Task: estimate the PBEsol result for face-centered cubic metallic lithium.
Answer: electron-phonon coupling parameter 0.380 and electron mean free path at room temperature 10.54 nm
In the lab, Li (phase not stated) shows an electron–phonon coupling constant of 0.25 (point-contact (transport-like) lambda, free-electron model, point-contact spectroscopy).

Task: estimate the r2SCAN result for bcc potassium metal (-1% [110] uniaxial strain).
Answer: electron-phonon coupling parameter 0.105 and electron mean free path at room temperature 63.96 nm
Experimentally, unstrained K (Im-3m) has an electron–phonon coupling constant of 0.13 (empirical, from tunnelling, Tc and specific heat).

Q: What does r2SCAN give for Pt (Fm-3m)?
A: The electron-phonon coupling parameter is 0.703 and the electron mean free path at room temperature is 5.018 nm.
Experiment gives it an electron–phonon coupling constant of 0.6 (empirical, from tunnelling, Tc and specific heat).

Q: What does PBEsol give for tetragonal zirconium(II) hydride (uniaxial ε_[100] = -3.6%, ε$_{⊥}$ = 0)?
A: The electron-phonon coupling parameter is 0.210 and the electron mean free path at room temperature is 14.49 nm.

Task: estimate the PBEsol result for MgCu2-type ZrW$_{2}$ (+0.5% (110) biaxial strain).
Answer: electron-phonon coupling parameter 0.218 and electron mean free path at room temperature 13.98 nm

Task: estimate the r2SCAN result for rocksalt scandium monoarsenide (at 2 GPa).
Answer: electron-phonon coupling parameter 0.099 and electron mean free path at room temperature 32.57 nm

Task: estimate the r2SCAN result for fcc iridium (Fm$\bar{3}$m, cubic) (at 2.5 GPa).
Answer: electron-phonon coupling parameter 0.420 and electron mean free path at room temperature 8.796 nm
Experimentally, Ir (Fm-3m) at ambient pressure has an electron–phonon coupling constant of 0.34 (by McMillan's formula).

Task: estimate the r2SCAN result for Nb3Sb (Pm-3n) (remark: doubtful).
Answer: electron-phonon coupling parameter 0.371 and electron mean free path at room temperature 5.271 nm
In experiments on it, the electron–phonon coupling constant is 0.3 (A15).

Task: estimate the r2SCAN result for B2 TiRu.
Answer: electron-phonon coupling parameter 0.130 and electron mean free path at room temperature 36.99 nm

Task: estimate the PBEsol result for B2 W$_{0.5}$Mo$_{0.5}$ (Pm$\bar{3}$m, cubic).
Answer: electron-phonon coupling parameter 0.355 and electron mean free path at room temperature 14.19 nm

Task: estimate the r2SCAN result for rock-salt YS (Fm-3m).
Answer: electron-phonon coupling parameter 0.742 and electron mean free path at room temperature 4.027 nm

Q: What does PBEsol give for Ga (Cmce) (+3.6% shear strain between [010] and [001])?
A: The electron-phonon coupling parameter is 0.422 and the electron mean free path at room temperature is 13.01 nm.
In experiments on unstrained Ga (Cmce), the electron–phonon coupling constant is 0.4.

Task: estimate the r2SCAN result for rocksalt hafnium mononitride (Fm$\bar{3}$m, cubic) (at 20 GPa).
Answer: electron-phonon coupling parameter 0.810 and electron mean free path at room temperature 5.721 nm

Task: estimate the r2SCAN result for rocksalt scandium monophosphide (Fm$\bar{3}$m, cubic).
Answer: electron-phonon coupling parameter 0.104 and electron mean free path at room temperature 33.38 nm

Task: estimate the PBEsol result for C54 titanium disilicide (Fddd, orthorhombic) (+1% (001) biaxial strain).
Answer: electron-phonon coupling parameter 0.285 and electron mean free path at room temperature 11.79 nm

Task: estimate the PBEsol result for C15 TaV2 (Fd-3m) (at 4 GPa).
Answer: electron-phonon coupling parameter 0.834 and electron mean free path at room temperature 1.693 nm

Q: What does r2SCAN give for NbWMoNi intermetallic (F$\bar{4}$3m, cubic) (remark: doubtful)?
A: The electron-phonon coupling parameter is 1.113 and the electron mean free path at room temperature is 1.364 nm.

Task: estimate the r2SCAN result for Mo (molybdenum) (Im$\bar{3}$m, cubic) (shear strain of +3% between the [001] and [110] directions).
Answer: electron-phonon coupling parameter 0.422 and electron mean free path at room temperature 13.16 nm
In experiments on Mo (bcc, Im-3m), the electron–phonon coupling constant is 0.41 (by McMillan's formula, Coulomb pseudopotential taken as 0.13).

Q: What does PBEsol give for tr3-calcium disilicide (+2.4% [11$\bar{2}$0] uniaxial strain) (remark: doubtful: the k-mesh, or the interpolation on it, may be too coarse)?
A: The electron-phonon coupling parameter is 0.158.

Q: What does PBEsol give for AlCu$_{3}$ intermetallic (P$\bar{6}$m2, hexagonal) (at the lattice parameters of NiCu$_{3}$) (remark: doubtful)?
A: The electron-phonon coupling parameter is 0.124.

Task: estimate the PBEsol result for β1-trinickel silicide (at 3 GPa) (remark: doubtful).
Answer: electron-phonon coupling parameter 0.106 and electron mean free path at room temperature 11.07 nm

Task: estimate the r2SCAN result for fcc gold.
Answer: electron-phonon coupling parameter 0.208 and electron mean free path at room temperature 30.54 nm
Experiment gives it an electron–phonon coupling constant of 0.13 (femtosecond pump-probe reflectivity).

Q: What does r2SCAN give for CsCl-type ZrRu?
A: The electron-phonon coupling parameter is 0.158 and the electron mean free path at room temperature is 35.26 nm.

Task: estimate the PBEsol result for HfRu intermetallic (Pm$\bar{3}$m, cubic) (at the lattice parameters of TiRu).
Answer: electron-phonon coupling parameter 0.136 and electron mean free path at room temperature 47.02 nm

Task: estimate the PBEsol result for CsCl-type LiAg (Pm$\bar{3}$m, cubic).
Answer: electron-phonon coupling parameter 0.394 and electron mean free path at room temperature 14.31 nm

Q: What does r2SCAN give for MoP (P-6m2) (+1.5% uniaxial strain along [1-100])?
A: The electron-phonon coupling parameter is 0.280 and the electron mean free path at room temperature is 10.27 nm.

Q: What does PBEsol give for delta-titanium mononitride (at 1.5 GPa)?
A: The electron-phonon coupling parameter is 0.664 and the electron mean free path at room temperature is 4.437 nm.

Q: What does PBEsol give for B2 cobalt monoaluminide (Pm$\bar{3}$m, cubic) (at 15 GPa)?
A: The electron-phonon coupling parameter is 0.057 and the electron mean free path at room temperature is 76.08 nm.

Task: estimate the r2SCAN result for rocksalt tantalum monocarbide.
Answer: electron-phonon coupling parameter 0.978 and electron mean free path at room temperature 3.631 nm
In experiments on it, the electron–phonon coupling constant is 0.65 (rock salt, powder, by McMillan's formula, specific heat and Tc with McMillan formula).

Task: estimate the PBEsol result for LaMg2 (Fd-3m) (on the lattice of LaAl2).
Answer: electron-phonon coupling parameter 0.658 and electron mean free path at room temperature 3.697 nm

Task: estimate the r2SCAN result for Ti (titanium) (Fm$\bar{3}$m, cubic).
Answer: electron-phonon coupling parameter 1.121 and electron mean free path at room temperature 1.704 nm
Experiment gives Ti (P63/mmc) an electron–phonon coupling constant of 0.38 (empirical, from tunnelling, Tc and specific heat).

Task: estimate the r2SCAN result for Na (elemental sodium) (Im$\bar{3}$m, cubic).
Answer: electron-phonon coupling parameter 0.162 and electron mean free path at room temperature 47.62 nm
Experiment gives it an electron–phonon coupling constant of 0.16 (recommended thermodynamic lambda).